First-principles data

## monoclinic Al₂GaInP₄ (space group No. 8), biaxial ε_∥ = -4.5%, (001) plane
r2SCAN results
static permittivity: 11

## orthorhombic In₅ZrMg₂ (space group No. 21)
LDA results
density of states within about 0.4 eV of the Fermi level: 0.500 states/eV per atom

## orthorhombic Ga₃NiLa₂ (space group No. 25)
PBEsol results
energy of formation: -0.6 eV per atom

## tetragonal Al₂AuAgS₄ (space group No. 82)
HSE06 results
density: 4.783 g/cm³
mean distance to the nearest neighbour: 2.334 Å
lattice constant a: 5.677 Å
lattice constant c: 10.49 Å
mean distance from Ag to its 4 nearest neighbours: 2.563 Å
mean distance from Au to its 4 nearest neighbours: 2.536 Å

## powellite (calcium molybdenum oxide), biaxial ε_∥ = +2%, (001) plane
HSE06 results
calculated smallest direct gap: 4.901 eV
experiment: unstrained CaMoO4 (I41/a): band gap 4.76 eV (single crystal, optical absorption edge)

## cubic barium aluminum niobate (space group No. 225), uniaxially strained by +1.2% along [111]
r2SCAN results
static permittivity: 30

## orthorhombic ZnPd₂CaSr (space group No. 44)
PET-OMat-S (machine-learned potential) results
remark: without LO-TO splitting
top optical phonon: 182 cm⁻¹

## orthorhombic PdMg₂O₄ (space group No. 65)
HSE06 results
volume: 11 Å³ per atom

## tetragonal GaInN₂ (space group No. 115)
PBEsol results
shear modulus (Hill average): 73.73 GPa
Young's modulus (Hill average): 191.4 GPa
highest zone-centre vibration of the computed cell: 611.2 cm⁻¹
energy of mixing from GaN and InN in the F-43m structure: 46.85 meV/atom
Poisson's ratio (Hill average): 0.298
longitudinal speed of sound in a polycrystal: 6.220 km/s

## tetragonal PtAg (space group No. 129)
PBEsol results
remark: without LO-TO splitting
top optical phonon: 189 cm⁻¹

## GePb2Te3 (space group P-3m1), at 6 GPa
r2SCAN results
remark: without LO-TO splitting
top optical phonon: 160 cm⁻¹

## rhombohedral SnCdPb₂Se₄ (space group No. 160)
DD-PBE0 results
calculated smallest direct gap: 0.476 eV

## Rh2Sn3Pb (space group Fmm2), at 6 GPa
PET-MAD-S 1.6 (machine-learned potential) results
lowest optical phonon at the zone centre (negative if imaginary): 85.43 cm⁻¹

## RuSn2 (space group I4/mcm), -2% biaxial strain in the (110) plane
optB88-vdW results
density of states within about 0.2 eV of the Fermi level: 0.777 states/eV per atom
energy relative to the unstrained cell: 11.28 meV/atom
mean in-plane stress, positive in tension: -4.413 GPa

## tetragonal potassium azide (space group No. 123)
PBEsol results
hole mass (harmonic mean over directions): 1.961 m_e
elastic constant C11: 39.72 GPa
elastic constant C12: 5.16 GPa
elastic constant C13: 10.55 GPa
elastic constant C33: 92.54 GPa

## YAgSn2S4 (space group P2/m), -1% uniaxial strain along [001]
DD-r²SCANH results
calculated band gap: 1.1 eV

## CdS (space group R3m), +1.5% biaxial strain in the (0001) plane
DD-RSH-CAM results
calculated band gap: 2.6 eV
experiment: unstrained CdS (P63mc): band gap 2.42 eV

## CdHg3STe3 (space group Amm2), +1.6% biaxial strain in the (001) plane, other dimensions held
GAM results
remark: without LO-TO splitting
top optical phonon: 169 cm⁻¹

## tetragonal Co₂RhTi (space group No. 123)
HISS results
calculated band gap: 0.0 eV

## trigonal Ba₂SeH₂ (space group No. 164), under 8 GPa pressure
r2SCAN results
static permittivity: 9

## CaMo2O4 (space group I41/amd), +1.2% uniaxial strain along [100]
SOGGA11 results
net moment: 0.0 μB per atom

## orthorhombic LaBrI₂ (space group No. 63), biaxial ε_∥ = -3%, (010) plane
rVV10 results
remark: without LO-TO splitting
top optical phonon: 164 cm⁻¹

## tetragonal Ga₃RuBa (space group No. 107)
PBEsol results
bulk modulus: 52 GPa

## monoclinic SnCuYSe₂S (space group No. 9), biaxial ε_∥ = -1.2%, (100) plane
GW (G₀W₀@r²SCAN) results
calculated band gap: 1.8 eV